First-principles data

In the lab, Ge2N2O (Cmc21) shows a volume of 13.68 Å³/atom (diffraction). r²SCAN predicts that Ge2N2O (space group No. 139) has a volume of 13 Å³ per atom. GGA-PBEsol gives Zn3SeTe2 (space group No. 186) a volume of 26 Å³ per atom. r²SCAN predicts that MgCdHg2Te4 (space group No. 121) has a volume of 35 Å³ per atom. PET-OMAD-S (machine-learned potential) predicts that BaCN2 (space group C2/m) has a volume of 20 Å³ per atom.